{"formula": "La4PdO7", "sg": "C2/m", "case": "-4.5% uniaxial strain along [100]", "xc": "hybrid DFT (HSE06)", "calculated minimum vertical band gap [eV]": 2.319}
{"formula": "tetragonal FeAlO4", "sg": "No. 109", "xc": "hybrid DFT (HSE06)", "enthalpy of formation [eV/atom]": -1.73}
{"formula": "Sr3Pb5O8", "sg": "I4mm", "xc": "SevenNet-l3i5 (machine-learned potential)", "remark": "without LO-TO splitting", "top zone-centre optical mode [cm-1]": 444}
{"formula": "orthorhombic ZnSiSbAs", "sg": "No. 24", "xc": "DFT-PBEsol", "mean atomic volume [Å^3/atom]": 24.2}
{"formula": "tetragonal Zn2InSb2", "sg": "No. 139", "case": "biaxial ε_∥ = -2.4%, (110) plane", "xc": "r2SCAN+SOC", "calculated energy band gap [eV]": 0.00}
{"formula": "orthorhombic MgFePdPt", "sg": "No. 51", "case": "Pmma configuration, 75% heteroatomic pairs", "xc": "PET-OMat-S (machine-learned potential)", "mean atomic volume [Å^3/atom]": 15.0}
{"formula": "monoclinic Sr2BiNbO6", "sg": "No. 12", "xc": "DFT-PBEsol", "hole effective mass (harmonic mean over directions) [mₑ]": 0.457}
{"formula": "Y2MnNi4As3", "sg": "P-4m2", "xc": "DFT-PBEsol", "average DOS within approximately ±0.2 eV of the Fermi level [states/eV per atom]": 0.646, "spin polarization near the Fermi level [%]": 2.60, "maximum atom-resolved spin moment [Bohr magnetons]": 3.127}
{"formula": "Zn2GeO4", "sg": "R-3", "case": "-3% uniaxial strain along [0001], other dimensions held", "xc": "hybrid DFT (HSE06)", "remark": "without LO-TO splitting", "top zone-centre optical mode [cm-1]": 834, "observed": "unstrained Zn2GeO4 (R-3): highest zone-centre phonon = 802 cm⁻¹ (micro-Raman)"}
{"formula": "rhombohedral GaAl2B2As5", "sg": "No. 160", "xc": "DFT (r2SCAN)", "hole effective mass (harmonic mean over directions) [mₑ]": 0.225, "median energy of optical transitions [eV]": 4.881}
{"formula": "trigonal MgGa2SnO6", "sg": "No. 164", "xc": "HSE06+D3", "photon energy at which the absorption coefficient reaches 10 μm⁻¹ [eV]": 5.737, "R at 589 nm [%]": 8.353, "real refractive index (589 nm)": 1.813, "imaginary refractive index (589 nm)": 0.004, "real refractive index (193 nm)": 1.995, "imaginary refractive index (193 nm)": 0.291}
{"formula": "triclinic Ba4Cu2Au", "sg": "No. 1", "case": "P1 configuration", "xc": "SevenNet-l3i5 (machine-learned potential)", "mean atomic volume [Å^3/atom]": 43.9}
{"formula": "orthorhombic Rb2TlPO4", "sg": "No. 44", "xc": "DFT (r2SCAN)", "median energy of optical transitions [eV]": 10.11}
{"formula": "rhombohedral MgCdSeTe", "sg": "No. 160", "case": "biaxial ε_∥ = +2%, (10-10) plane", "xc": "hybrid DFT (HSE06)", "calculated energy band gap [eV]": 1.59}
{"formula": "rhombohedral Ti6GaN", "sg": "No. 148", "xc": "DFT (r2SCAN)", "average DOS within approximately ±0.2 eV of the Fermi level [states/eV per atom]": 0.832}
{"formula": "monoclinic CuHg2GaSe4", "sg": "No. 8", "xc": "PET-OMAD-S (machine-learned potential)", "bulk modulus B_0 [GPa]": 52}
{"formula": "Ga4SbBi3", "sg": "P-43m", "xc": "DFT (LDA)", "mean atomic volume [Å^3/atom]": 29.8}
{"formula": "orthorhombic Y2TaCo2", "sg": "No. 71", "xc": "PBEsol+DMFT", "maximum long-time d-shell magnetic moment in the paramagnetic phase [Bohr magnetons]": 0.140, "largest instantaneous d-shell magnetic moment [Bohr magnetons]": 1.436, "mass enhancement factor": 1.188}
{"formula": "monoclinic C4H16Cl4FeN2", "sg": "No. 14", "xc": "PBEsol+SOC", "maximum atom-resolved spin moment [Bohr magnetons]": 3.408, "maximum absolute local orbital moment [Bohr magnetons]": 0.097}
{"formula": "ScNi4As2", "sg": "P42/mnm", "xc": "DFT (r2SCAN)", "mean atomic volume [Å^3/atom]": 13.2}
{"formula": "rhombohedral MgY2Ni9", "sg": "No. 160", "case": "biaxial ε_∥ = +1.5%, (10-10) plane", "xc": "SevenNet-0 (machine-learned potential)", "strain-induced change in total energy [meV atom⁻¹]": 3.908, "mean in-plane stress σ_∥ (positive = tensile) [GPa]": 2.943}
{"formula": "Sr2ZrTiO6", "sg": "P4/mmm", "xc": "DFT-PBEsol", "enthalpy of formation [eV/atom]": -3.29}
{"formula": "hexagonal Ti4GaC2Se", "sg": "No. 187", "xc": "DFT-PBEsol", "bulk modulus B_0 [GPa]": 159}
{"formula": "hexagonal MoTe2", "sg": "No. 187", "xc": "PBEsol+SOC", "calculated energy band gap [eV]": 0.81, "observed": "MoTe2 (2H, P63/mmc): band gap = 1.0 eV"}
{"formula": "orthorhombic Cu3AgO4", "sg": "No. 65", "xc": "vdW-DF3-opt1", "remark": "doubtful: it includes the strain energy of another functional's geometry", "ΔE relative to the Fmmm configuration [meV atom⁻¹]": 24.59}
{"formula": "tetragonal Cs3RbSe2", "sg": "No. 115", "xc": "SevenNet-l3i5 (machine-learned potential)", "wavenumber of the lowest-lying optical phonon at the Brillouin zone centre (negative if imaginary) [cm-1]": 30.54}
{"formula": "hexagonal LaNiGe", "sg": "No. 194", "xc": "MACE-MPA-0 (machine-learned potential)", "wavenumber of the lowest-lying optical phonon at the Brillouin zone centre (negative if imaginary) [cm-1]": 68.10}
{"formula": "tetragonal MgNiGa5", "sg": "No. 123", "xc": "PBEsol+SOC", "average DOS within approximately ±0.2 eV of the Fermi level [states/eV per atom]": 0.383}
{"formula": "rhombohedral Ba3SiS4O", "sg": "No. 160", "case": "1.5 GPa", "xc": "PBEsol+SOC", "mean atomic volume [Å^3/atom]": 26.1}
{"formula": "tetragonal Fe5RhPt2", "sg": "No. 139", "case": "biaxial ε_∥ = -1%, (001) plane", "xc": "DFT-PBEsol", "magnetization M [Bohr magnetons per atom]": 1.73}
{"formula": "monoclinic CsAgS3", "sg": "No. 15", "case": "biaxial ε_∥ = -1%, (001) plane", "xc": "GW (G₀W₀@PBEsol)", "calculated energy band gap [eV]": 2.71}
{"formula": "monoclinic Mn2Pt3Ni2", "sg": "No. 8", "xc": "optPBE-vdW", "average DOS within approximately ±0.2 eV of the Fermi level [states/eV per atom]": 1.226, "spin polarization near the Fermi level [%]": -17.65, "maximum atom-resolved spin moment [Bohr magnetons]": 3.590}